First-principles data

C in a 10 nm thick Ga20In16N36 layer; VASP (PBE+U); energy level above the valence-band maximum (VBM): 0.8119 eV; electron capture barrier ΔEb: 0.380 eV; log10 of the nonradiative SRH lifetime: -5.70 s; IQE at an injection current density of 1000 A cm⁻²: 47.1 %
BP, doped with 10^16.3 cm⁻³ Be, grown at 1100 °C with anion share 1 and 10^−3 bar of hydrogen, annealed at 1100 °C; VASP (PBEsol with hybrid band edges); log10 of the p-type carrier density in 1/cm³: 16.24; log₁₀ of the charge carried by compensating defects in e per cm³: 15.2; dopant supersaturation: -0.697 eV
tetragonal MnBi2 (No. 140); r2SCAN; max. atomic moment: 4.10 μB; μ0M: 0.00 T; absolute value of the spin polarization at EF: 0.0 %; energy by which FM order is favored over the best competing order: -11 meV per magnetic atom
cubic Ca2PdPt(111) surface (No. 225); PBE; surface energy γ: 0.8 J m⁻²
SiC: 4H-SiC with 3 C and 1 H added, and 1 Si removed, in charge state +1, structure 75eabe; our DFT code (PBEsol); E_rel (start = 0): -9.58 eV
Na3ScBr6 (C2); r²SCAN+rVV10; computed band-gap energy: 3.7 eV
diamond (C), doped with 10^20 cm⁻³ B, grown at 1700 °C; HSE (25% exact exchange, 33% in cubic BN) defect energies in mass action (remark: in holes, at the solubility limit); common logarithm of the doping limit per cubic centimetre: 18.43
Ir/Ni1/Co2/Cu1/Au1 multilayer under −1% strain; PBEsol; E_strain (magnet + cap): 2.13 J m⁻²
monoclinic NaBaBO3 (No. 12); r2SCAN; volume per atom: 13 Å³/atom [measured: volume 13.51 Å³/atom (diffraction)]
cubic Li3CuO2 (No. 224); rev-vdW-DF2; magnetic moment: 0.0 Bohr magnetons per atom
monoclinic TlBiCl6 (No. 12); optB88-vdW; E_f: -1.0 eV atom⁻¹
tetragonal AcMgSi (No. 129); r2SCAN; magnetic moment: 0.3 Bohr magnetons per atom